When Co2Al2GeO8 (C2/m, no. 12) is calculated with r²SCAN+U, the atomic volume is 9.8 Å³ per atom.
We ran DFT-r2SCAN on MgInAlGeAs4 (I-4, no. 82) and found that its net spin moment is 0.00 μB/atom.
We ran DFT-r2SCAN on SnGeO2 (P4mm) and found that its bulk modulus B is 40 GPa.
When V3Co2SiO (Fd-3m, no. 227) is calculated with a learned potential, quasi-harmonic to first order, on a structure that the potential relaxed and DFT didn't, the mean linear thermal expansivity at 300 K calculated with a machine-learned force field (MLFF) is 8.9 ×10⁻⁶ K⁻¹, the MLIP-predicted mean CLTE, 300 K to 1000 K is 9.9 ×10⁻⁶ K⁻¹, the Grüneisen γ (300 K, ML potential) is 1.81, the MLIP-predicted isochoric thermal pressure coefficient at 300 K is 5.91 MPa/K, the a-axis CTE at 300 K (MLIP) is 8.9 ×10⁻⁶ K⁻¹ and the linear thermal expansion coefficient along the b axis at 300 K from a machine-learned potential is 8.9 ×10⁻⁶ K⁻¹.
When Ba4SrFeOs2O12 (P4) is calculated with r²SCAN+U, the G is 59 GPa and the elastic modulus (E) is 150 GPa.
We ran PBEsol, with the gap widened to HSE06's on CuBe2GaS4 (I-4, no. 82) (carriers: electrons) and found that its electronic part of the relative permittivity after widening the bandgap to that of HSE06 is 5.6 and its static dielectric constant with the band gap corrected to the HSE06 value is 8.1.
We ran DFT-r2SCAN on ErNi6Si4 (P-6m2, no. 187) and found that its ρ is 7.73 g cm⁻³, its E_hull (compound itself excluded from the hull) is -2 meV/atom and its DOS at the Fermi level is 0.49 per eV per atom.
We ran DFT-r2SCAN on TaCoSi (F-43m) and found that its calculated bandgap energy is 1.46 eV.
When Zr6TaSbO17 (Ima2, no. 46) is calculated with DFT-r2SCAN, the atomic volume is 11.0 Å³ per atom.
When the (10-13) surface of TiFe4Co2Al2Si3 (P-3m1) (no spin) is calculated with DFT-r2SCAN, the specific surface energy is 2.63 J m-2.
When the (102) surface of PrB2C2 (P4/mbm) is calculated with DFT-r2SCAN, the specific surface energy is 1.76 J m-2.
We ran r²SCAN+rVV10 on the (102) face of ZnIn2SnAs4 (I-42m, no. 121) and found that its VBM depth below vacuum is 5.06 eV.
When Cd2SbAs (P21/c, no. 14) is calculated with r²SCAN+rVV10, the ρ is 6.68 g cm⁻³, the E_hull (compound itself excluded from the hull) is 18 meV/atom and the cohesive energy is 2.23 eV per atom.
We ran r²SCAN, with independent particles on Hf2Co2SnBi (P-4m2) and found that its thin-film extinction coefficient (k) at λ = 365 nm is 2.92 and its n (film, λ = 365 nm) is 3.52.
When K2OsO4 (Amm2) is calculated with r²SCAN+rVV10, the ρ is 5.07 g cm⁻³, the E_hull (compound itself excluded from the hull) is -19 meV/atom and the cohesive energy is 4.72 eV per atom.
When Ca2N (Pbcn) is calculated with r²SCAN+rVV10 (remark: the magnetic order is undecided), the net spin moment is 0.29 μB/atom.
We ran Eliashberg theory (on r²SCAN's linear response, with PBEsol's spin-orbit correction) on Sc3Te2Se (I4/mmm, no. 139) (spin-orbit: if heavy) and found that its isotropic Eliashberg T_c (r2SCAN, SOC-corrected where applicable) is 3.5 K, its anisotropic Migdal–Eliashberg critical temperature T_c (r²SCAN, SOC-corrected where applicable) is 4.5 K, its electron-phonon interaction constant λ is 0.75, its Allen-Dynes logarithmic average frequency ω_ln (r2SCAN, any SOC correction included) is 10.3 meV, its electronic heat capacity coefficient calculated with r2SCAN, after any correction for spin-orbit interaction is 17.16 mJ/(mol K²) and its clean-limit λ_L (r2SCAN, SOC-corrected where applicable) is 68 nm.
When CaGe5(P2Se6)3 (Pc, no. 7) is calculated with DFT-HSE06, the bandgap calculated with spin–orbit coupling (SOC) is 2.26 eV.
We ran r²SCAN+rVV10 on Lu2O2Se (P63/mmc, no. 194) and found that its bulk modulus B is 133 GPa.
We ran DFT-r2SCAN on FeB-type TiSi (Pnma) and found that its ρ is 4.28 g cm⁻³, its E_hull (compound itself excluded from the hull) is -45 meV/atom, its cohesive energy is 5.46 eV per atom and its DOS at the Fermi level is 0.24 per eV per atom. Measurements on it find a density of 4.34 g/cm³ (FeB type).
We ran DFT-HSE06 on Mg2VO3 (Immm, no. 71) (temperature: 300, grain: 20) and found that its relative weight of the four-phonon channel in the scattering of phonons that carry heat, from HSE06-based Boltzmann transport at 300 K is 6.6 % and its cutoff MFP giving half of the total lattice thermal conductivity at 300 K by the BTE with the HSE06 hybrid functional is 54.4 nm.
When Sc2S3 (Immm, no. 71) (temperature: 300) is calculated with Boltzmann equation in r²SCAN, the average κ_L at 300 K (BTE, r2SCAN) is 10.83 W/m·K, the lattice thermal conductivity along the least conductive direction at 300 K (r2SCAN) is 7.61 W/m·K, the κ_L,max/κ_L,min (r2SCAN, 300 K) is 1.8, the mean relative phonon linewidth at 300 K (r2SCAN) is 1.2 % and the proportion of κ_L due to wave-like phonon tunnelling at 300 K (Boltzmann equation, r2SCAN) is 1.61 %.
When Hf2Co17 (R-3m, no. 166) is calculated with DFT-PBEsol, the average phonon-limited current spin polarization is 90 %, the phonon-limited current spin polarization P, maximized over direction is 90 %, the abs(mean current spin polarization), e–ph scattering only is 90 % and the phonon-limited electrical resistivity at 300 K in the lowest-resistivity direction is 18.11 μΩ cm.
When LiNi6O7 (R-3, no. 148) (double counting: following, bands: r2scan, kelvin: 600, wavelength: 5000) is calculated with r²SCAN+DMFT at 600 K with no U on the anions, paramagnetic, from the conductivity under 0.5 eV, the effective plasma frequency ω_p from the DMFT optical spectral weight below 0.5 eV is 2.12 eV.
When rock-salt ScAs (Fm-3m) is calculated with revTPSS, the formation energy per atom is -1.49 eV per atom. In the lab, it shows a formation enthalpy of -268 kJ/mol, or -1.39 eV/atom (298 K, thermochemical tables).
When BaSrHgSn (F-43m, no. 216) is calculated with DFT-HSE06, the calculated smallest valence-to-conduction band separation at the same k-point is 0.70 eV.
We ran DFT-r2SCAN on LiErHg2 (Fm-3m) and found that its intrinsic resistivity at 300 K is 22.5 μΩ cm.
We ran Boltzmann equation in PET-MAD, on a structure that the potential relaxed and DFT didn't on TlZn4TaO7 (P63mc, no. 186) (temperature: 300) and found that its MLIP-BTE fraction of phonon thermal conductivity arising from intermode tunneling at 300 K is 7.68 %, its 4-phonon scattering normalised by total scattering for heat-transporting modes at 300 K (phonon Boltzmann equation, MLFF) is 7.3 %, its MLIP-BTE mean free path Λ_50 at 50% thermal conductivity accumulation at 300 K is 21.7 nm, its 300 K lattice thermal conductivity (LTC) along a from the Peierls–Boltzmann equation using a machine-learned potential is 4.36 W/m·K, its bb component of the lattice thermal conductivity tensor at 300 K (BTE with MLIP force constants) is 4.36 W/m·K and its c-axis κ_lat at 300 K from Boltzmann transport with a machine-learned force field is 3.44 W/m·K.
When Sc3B3N (P-3m1, no. 164) is calculated with DFT-PBEsol, the ρ is 3.83 g cm⁻³, the E_hull (compound itself excluded from the hull) is 35 meV/atom and the DOS at the Fermi level is 0.40 per eV per atom.
When Cu4TiSe4 (P-43m, no. 215) (temperature: 300) is calculated with DFT-r2SCAN, the r2SCAN-BTE phonon thermal conductivity at 300 K, maximised over all directions is 3.30 W/m·K, the Tr(κ_L)/3 of the isotopically pure material at 300 K (BTE, r2SCAN functional) is 3.31 W/m·K, the r2SCAN BTE 4ph share of heat-carrying phonon scattering at T = 300 K is 14.4 %, the mean free path above which phonons carry half of the heat at 300 K (Boltzmann transport, r²SCAN) is 104.3 nm, the lattice thermal conductivity κ_a at 300 K from r2SCAN BTE calculations is 3.30 W/m·K and the κ_L along b at 300 K (r2SCAN, phonon BTE) is 3.30 W/m·K.
When YTiO3 (P1, no. 1) (double counting: following, bands: r2scan, kelvin: 600, wavelength: 633) is calculated with r²SCAN+DMFT at 600 K with no U on the anions, paramagnetic, at long wavelengths, the long-wavelength refractive index from DMFT is 2.79.
When ScV2MoC3H (R3m, no. 160) is calculated with isotropic Eliashberg theory in PBEsol, the superconducting transition temperature from isotropic Eliashberg theory is 10.4 K.